Computed values

hexagonal MnPtGe [P6̄2m] by DFT (r2SCAN) => volume 16 Å³ per atom
tetragonal NaNi₂Ge₂ [I4̄2m] by DFT (r2SCAN) => volume 18 Å³ per atom
As2O5 [P212121] by DFT (r2SCAN) => volume 12 Å³ per atom [lab value: volume = 12.07 Å³/atom (diffraction)]
hexagonal LaMg₁₅Hf₁₅VB₆₄ [P6/mmm] by DFT (r2SCAN) => volume 10 Å³ per atom
rhombohedral Ba₂Pt [R3̄m] by r2SCAN+rVV10 => volume 44 Å³ per atom
Ru11TcO47Br [P1] by optB86b-vdW => volume 16 Å³ per atom
orthorhombic Ba₂MgTe₃ [Pnma] by r2SCAN+rVV10 => volume 37 Å³ per atom
rhombohedral Sr₂Rh₃ [R3̄m] by DFT (r2SCAN) => volume 23 Å³ per atom
orthorhombic BaY₂SiO₃N₂ [Fmmm] by PBE0 => volume 13 Å³ per atom
rhombohedral HfSi₂P₄ [R3m] by DFT (r2SCAN) => volume 21 Å³ per atom
cubic TaIr₇ [Fm3̄m] by DFT (r2SCAN) => volume 15 Å³ per atom
tetragonal CsAl₃Sb₂Te₂ [P4₂/mmc] by HSE06+D3 => volume 31 Å³ per atom
L12 Pd₃Cu by DFT (r2SCAN) => volume 14 Å³ per atom
BiHf17Ti6O48 [Cm] by DFT (r2SCAN) => volume 11 Å³ per atom
trigonal RbK₂Li₉Nb₁₂O₂₄ [P3̄1m] by DFT (r2SCAN) => volume 10 Å³ per atom
KBa3Ir2Ta2O12 [Pn-3m] by DFT-PBEsol => volume 13 Å³ per atom
rhombohedral ScInSe₂ [R3̄m] by r2SCAN+rVV10 => volume 25 Å³ per atom
Y5ZrN6 [C2/m] by DFT (r2SCAN) => volume 14 Å³ per atom
tetragonal FeCoB [P4/mbm] by DFT (r2SCAN) => volume 9 Å³ per atom
orthorhombic LiMoO₂ [Cmc2₁] by r2SCAN+U => volume 11 Å³ per atom
monoclinic PbCdTeO₆ [C2] by DFT (r2SCAN) => volume 13 Å³ per atom
monoclinic Ca₇PtGa₁₆Se₁₆S₁₆ [P2] by DFT-PBEsol => volume 23 Å³ per atom
tetragonal BaZnSbF [P4/nmm] by r2SCAN+rVV10 => volume 24 Å³ per atom [lab value: volume = 24.08 Å³/atom (293 K, diffraction)]
cubic FeIrSn [F4̄3m] by DFT (r2SCAN) => volume 19 Å³ per atom